We ran GFN1-xTB (tight binding) on ordered InP0.5As0.5 (space group P3m1, trigonal) (-1.2% biaxial strain in the (0001) plane) and found that its average volume per atom is 26.9 Å³/atom.

In the lab, FeGa (R-3m) shows a volume of 13.33 Å³/atom (diffraction). We ran PET-OMat-S (machine-learned potential) on FeGa (space group Cmcm, orthorhombic) (remark: not the ground state) and found that its average volume per atom is 13.2 Å³/atom.